Simulation summary

DFT (PBEsol) gives the (11-20) surface of AlBP2 (P3m1) (10.5 Å film) a conduction band minimum below the vacuum level of 4.16 eV.
r²SCAN+D3(BJ) gives the (010) surface of GeSi2N4 (P21/m) (7.4 Å film) a conduction band minimum below the vacuum level of 4.77 eV.
HSE06@PBE gives a 2D sheet of 3R-molybdenum(IV) sulfide (layer number N = 1) a conduction band minimum below the vacuum level of 3.66 eV. When MoS2 (P63/mmc) is measured, the electron affinity is 4 eV.
HSE06@PBE gives a 2D sheet of antimony tritelluride (Sb2Te3) a conduction band minimum below the vacuum level of 4.02 eV.
DFT (PBE) predicts that a 2D sheet of boron nitride (BN) (P-6m2) (number of layers: 4) (remark: doubtful) has a conduction band minimum below the vacuum level of 1.52 eV. Experimentally, BN (cubic, F-43m) has an electron affinity of -0.3 eV.
DFT (PBE) gives the (010) surface of M'-type yttrium tantalate (5.4 Å thin film) a conduction band minimum below the vacuum level of 2.85 eV.
hybrid DFT (HSE06) gives the (11-20) surface of TiSiC2 (P63mc) (8.0 Å film) a conduction band minimum below the vacuum level of 3.08 eV.
HSE06@PBE predicts that the (010) surface of silver(I) sulfide (Ag2S) (Cmcm) (10.4 Å thin film) has a conduction band minimum below the vacuum level of 4.21 eV. Experimentally, Ag2S (P21/c) has an electron affinity of 3.66 eV.
PBE+D3(BJ) gives the (010) surface of Hg3Se2Te (Imm2) (13.6 Å thin film) a conduction band minimum below the vacuum level of 4.89 eV.
DFT-LDA gives the (010) surface of anhydrous sodium sulfate-V (11.9 Å thin film) a conduction band minimum below the vacuum level of 2.22 eV.
HSE06@PBE predicts that the (100) surface of TaNO (C2/m) (12.4 Å film) has a conduction band minimum below the vacuum level of 4.04 eV.
PBE+D3 predicts that the (100) surface of Na4AgCl5 (Immm) (8.0 Å thin film) has a conduction band minimum below the vacuum level of 3.11 eV.
DFT (r2SCAN) gives Si_P in a sheet of phosphorus (P) (1 out of 32) a conduction band minimum below the vacuum level of 4.78 eV.
HSE06@PBE gives the (001) surface of Na4OBr2 (I4/mmm) (21.8 Å thin film) (remark: doubtful: the cell may not be fully relaxed) a conduction band minimum below the vacuum level of 1.65 eV.
revPBE gives the (010) surface of monoclinic HfO2 (P21/c) (10.4 Å film) a conduction band minimum below the vacuum level of 1.14 eV. As measured, HfO2 (phase not stated) has an electron affinity of 2.7 eV.
DFT (PBE) gives the (010) surface of SnSi3 (Fmm2) (H-terminated 19.2 Å slab) a conduction band minimum below the vacuum level of 3.85 eV.
PBE0@PBE predicts that the (110) surface of zinc-blende ZnS (3.8 Å thin film) has a conduction band minimum below the vacuum level of 2.55 eV. In the lab, it shows an electron affinity of 3.8 eV ((110) face, photoemission ionisation energy minus band gap).
DFT-LDA gives the (11-20) surface of HgZnSe2 (R3m) (10.4 Å thin film) a conduction band minimum below the vacuum level of 4.62 eV.
DFT (r2SCAN) predicts that the (11-20) surface of In2PAs (R3m) (10.7 Å thin film) has a conduction band minimum below the vacuum level of 4.14 eV.
DFT (PBE) predicts that a sheet of InGa2Se2S (Cm) (1 layer) (remark: doubtful) has a conduction band minimum below the vacuum level of 3.79 eV.
DFT (PBEsol) gives the (10-11) surface of corundum-type titanium sesquioxide (4.2 Å thin film) a conduction band minimum below the vacuum level of 3.41 eV.
PBE+D3 predicts that the (100) surface of Cd2HgF6 (Immm) (3.8 Å thin film) has a conduction band minimum below the vacuum level of 4.61 eV.
PBE+D3(BJ) predicts that a 2D sheet of MoSSe (P-3m1) (number of layers: 2) has a conduction band minimum below the vacuum level of 3.65 eV.
HSE06@PBE predicts that a 2D sheet of Ga2TeSe (R3m) (number of layers: 3) (remark: doubtful) has a conduction band minimum below the vacuum level of 3.63 eV.
DFT (r2SCAN) gives the (100) surface of Cd2ZnS2Se (I-4m2) (4.1 Å film) a conduction band minimum below the vacuum level of 3.53 eV.
DFT (PBEsol) gives a 2D sheet of H2MnO2 a conduction band minimum below the vacuum level of 1.65 eV.
DFT (PBEsol) gives the (010) surface of In2GaP2As (Imm2) (8.2 Å film) a conduction band minimum below the vacuum level of 4.05 eV.
hybrid DFT (HSE06) predicts that a 2D sheet of chromium trichloride (CrCl3) has a conduction band minimum below the vacuum level of 4.35 eV.
r²SCAN+D3(BJ) gives the (11-20) surface of MgGeN2 (R3m) (8.0 Å film) a conduction band minimum below the vacuum level of 4.07 eV.
DFT (PBEsol) gives a (001) film of KCl (about 12 Å thick, with Au for the outermost K) a conduction band minimum below the vacuum level of 6.01 eV.
DFT-LDA predicts that the (100) surface of GeSiN2O (P21) (14.4 Å film) has a conduction band minimum below the vacuum level of 4.18 eV.
RPBE predicts that the (100) surface of stannic oxide (SnO2) (P4_2/nmc) (14.4 Å thin film) has a conduction band minimum below the vacuum level of 6.11 eV. In the lab, SnO2 (P42/mnm) shows an electron affinity of 4.9 eV.